We ran DFT-PBE on a HfNbC2(11-20) slab (space group R-3m, #166) (9.7 Å thick) and found that its density of states within about 0.2 eV of the Fermi level is 0.377 states/eV per atom.

We ran DFT-PBEsol on a L10 NiPt(110) slab (3.8 Å thick) and found that its magnetic moment is 0.6 μB/atom.

When BiSbS3 (space group C2/m) is calculated with PBE+D3(BJ), the volume is 24 Å³/atom.

We ran PW91 on a two-dimensional crystal of As2Se3 (space group C2/m, #12) (1-layer slab) and found that its electron affinity is 4.4 eV.

When W3MoS5Te3 (space group Pm, #6) is calculated with SevenNet-0 (machine-learned potential) (remark: doubtful: it includes the strain energy of another functional's geometry), the formation energy is -0.6 eV/atom.

We ran DFT-PBE on a cubic elpasolite Rb2KCrF6(110) slab (9.5 Å thick) and found that its surface energy is 0.4 J/m2.

When MgCdZn2S4 (space group Cm, #8) is calculated with DFT-PBEsol, the mean distance from S to its 4 nearest neighbours is 2.404 Å.

When a Si-on-N substitution (SiN) (site 1 of 3) in Sc4AlInN6 (space group C2, #5) (on 1 of 24 sublattice sites) is calculated with MACE-MPA-0 (machine-learned potential), the substitution energy is 5.6 eV.

When a (110) film of LiZnN (about 10 Å thick, with In for the outermost Li) is calculated with HSE06@PBE, the ionization potential is 4.9 eV.

We ran DFT-PBEsol on GaSb and found that its shear modulus (Hill average) is 26.79 GPa, its Young's modulus (Hill average) is 67.93 GPa, its elastic constant C11 is 76.17 GPa, its elastic constant C12 is 34.98 GPa, its elastic constant C44 is 31.95 GPa and its Poisson's ratio (Hill average) is 0.268. Measurements on it find a shear modulus of 34.2 GPa (isotropic average of measured elastic constants), a Young's modulus of 85 GPa (polycrystal, 298 K), a C11 of 88.42 GPa (zincblende, 298 K), a C12 of 40.23 GPa (cubic), a C44 of 43.16 GPa (298 K, ultrasonic wave velocities) and a Poisson's ratio of 0.31 (zincblende).

When a sheet of CrAlO2Cl2 (space group Pmm2) (1 layer) is calculated with DFT-PBE, the magnetic moment is 0.5 μB/atom.

We ran DFT-PBE on an InGaSeTe(100) slab (space group C2, #5) (12.7 Å thick) and found that its calculated band gap is 0.8 eV.

When an As-on-S substitution (AsS) (site 3 of 3) in Lu4S5O (space group C2, #5) (dopant: As, 20%) is calculated with PBE0 (remark: doubtful), the calculated widest gap near the Fermi level is 1.601 eV.

When a two-dimensional crystal of 3R-WS2 (layer count 4) is calculated with DFT (LDA) (remark: doubtful), the electron affinity is 4.2 eV.

We ran PET-MAD-S 1.6 (machine-learned potential) on a Pb2SSe(11-20) slab (space group R3m, #160) (8.4 Å thick) and found that its surface energy is 0.3 J/m2.

When the (11-20) surface of Ni2SbAs (space group P-6m2) (7.5 Å film) is calculated with DFT (LDA) (remark: doubtful: it includes the strain energy of another functional's geometry), the surface energy is 1.2 J/m2.

We ran DFT-PBEsol on a Mn3Ge(111) slab (space group Pm-3m, #221) (8.3 Å thick) and found that its surface energy is 2.1 J/m2.

We ran DFT (LDA) on TaTiSi2 (space group Cmmm, #65) and found that its formation energy is -0.4 eV/atom.

We ran DFT-PBE on a PbRuO4(100) slab (space group P-421m, #113) (9.5 Å thick) and found that its density of states within about 0.2 eV of the Fermi level is 0.509 states/eV per atom.

When a ZrTi3(0001) slab (space group P63/mmc, #194) (9.4 Å thick) is calculated with rev-vdW-DF2, the work function is 4.5 eV.

We ran HSEsol on a Si-on-B substitution (SiB) (site 1 of 4) in AlBN2 (space group P3m1, #156) (dopant: Si, 8.33%) (remark: doubtful: the moment doesn't fit the electron count, so bands are partly filled on this k-mesh) and found that its calculated widest gap near the Fermi level is 5.122 eV, its calculated gap between filled and empty levels is 0.000 eV, its net spin moment of the cell is 0.555 μB and its largest spin moment on one atom is 0.073 μB.

We ran HSE06@PBE on a BAlAsBi(11-20) slab (space group R3m, #160) (5.9 Å thick) (remark: doubtful: the step to a band edge, which was taken from another method's bands, may not hold here) and found that its calculated band gap is 0.3 eV.

When an Al4PAs2Sb(11-20) slab (space group R3m, #160) (4.1 Å thick) is calculated with HSEsol, the calculated band gap is 2.5 eV.

When Cu2GeTe3 (space group Imm2, #44) is calculated with DFT-PBEsol, the density of states within about 0.2 eV of the Fermi level is 0.176 states/eV per atom.

We ran DFT-PBEsol on a hcp Cu(10-10) slab (13.1 Å thick) and found that its surface energy is 1.7 J/m2. As measured, Cu (Fm-3m) has a mean surface energy of 1.72 J/m² (solid at melting point).

We ran DFT-PBEsol on a Hg5Se4Te(100) slab (space group I-4m2, #119) (4.4 Å thick) and found that its surface energy is 0.2 J/m2.

We ran DFT (r2SCAN) on a neutral Eu self-interstitial (Eu_i) in EuSn3 (space group P4/mmm, #123) (supercell of 32 atoms, under europium-rich conditions) (remark: doubtful: it includes the strain energy of another functional's geometry) and found that its formation energy is 1.2 eV.

We ran DFT-PBEsol on a Mg-on-Ti substitution (MgTi) in Ti2PbC MAX phase (on 1 of 16 sublattice sites) and found that its substitution energy is 1.8 eV.

When a two-dimensional crystal of BiVSe4 (space group P2/m, #10) (layer count 2) is calculated with PBE+D3(BJ) (remark: doubtful: the cells may differ in a second way, such as a distortion that only some of them made, so their differences needn't come from the stated change), the mean distance to the nearest neighbour is 2.522 Å and the mean spacing of the layers is 5.633 Å.

When the (001) surface of KSbS2 (space group C2/c) (14.8 Å film) is calculated with DFT (r2SCAN) (remark: doubtful: it includes the strain energy of another functional's geometry), the surface energy is 0.2 J/m2.

We ran SevenNet-l3i5 (machine-learned potential) on a RuCo2(100) slab (space group C2/m, #12) (9.0 Å thick) and found that its surface energy is 2.9 J/m2.

When a neutral Li interstitial in galena (PbS) (space group Fm-3m) (32-atom cell) is calculated with DFT (r2SCAN), the largest shift of a host atom is 0.324 Å.